Simulation summary

TaAlMg₂N₄ (space group #31) / r2SCAN (remark: without LO-TO splitting) / top zone-centre optical mode: 848 cm-1
Ga₃InN₄ (space group #31) / HSE06 / theoretical lowest direct bandgap: 2.38 eV / density ρ: 6.42 g cm⁻³ / E_compound − E_competing phases: 37 meV/atom [expt.: Ga3InN4 (alloy, P63mc): band gap 2.55 eV (film, 105 nm, 295 K, optical transmission)]
Y4TaN5 (space group C2/m) / r2SCAN, for the best-conducting or the mean polarisation / energy ħω_pl of the lowest plasma resonance (highest-conductivity or mean polarisation): 2.07 eV
Mg3ZnO4 (space group Pm-3m) / a fit to the RPA's screening (on r2SCAN's bands) / screening wavenumber: 1.46 Å⁻¹
AlLaN₂ (space group #122) / r2SCAN / static ε_r: 26.1
Ru₅CrB₁₂ (space group #187) / r2SCAN / shear modulus of elasticity: 214 GPa / modulus of elasticity in tension: 520 GPa
In₁₀CdCo₅ (space group #10) / r2SCAN / density ρ: 8.16 g cm⁻³ / E_compound − E_competing phases: 54 meV/atom / cohesive energy E_c: 3.00 eV per atom / DOS at the Fermi level: 0.23 per eV per atom
Si₂₀BC₁₈N (space group #25), (100) surface / r2SCAN (remark: may be polar) / E_surf: 3.09 J/m²
SeO₂ (space group #4) / r2SCAN+rVV10 / density ρ: 4.15 g cm⁻³ / E_compound − E_competing phases: 51 meV/atom / cohesive energy E_c: 3.50 eV per atom [expt.: SeO2 (downeyite, P42/mbc): density 4.161 g/cm³ (X-ray)]
MgCa₄Sr₅Te₁₀ (space group #166) / Meep, on r2SCAN with the gap of HSE06 / WGP transmittance at 248 nm: 41 %
MgLiBN₂ (space group #119) / HSE06+D3 / theoretical band-gap energy: 3.93 eV
CuMg3O4 (space group I4/mmm) / r2SCAN+U+rVV10 / density ρ: 4.49 g cm⁻³ / E_compound − E_competing phases: 37 meV/atom